DFT results

Calculations on Zn2Mn3O8 (space group C2/m) with r²SCAN+U yield a volume of 10.2 Å³ per atom.
With r²SCAN+rVV10, we obtain for Cs2ThCl6 (space group Fm-3m) a volume of 33.3 Å³ per atom. When Cs2ThCl6 (P-3m1) is measured, the volume is 33.68 Å³/atom (diffraction).
With r²SCAN, we obtain for La2LuAlO6 (space group C2/m) a volume of 12.7 Å³ per atom.
With r²SCAN+rVV10, we obtain for KInSn2S6 (space group C2/m) a volume of 27.5 Å³ per atom.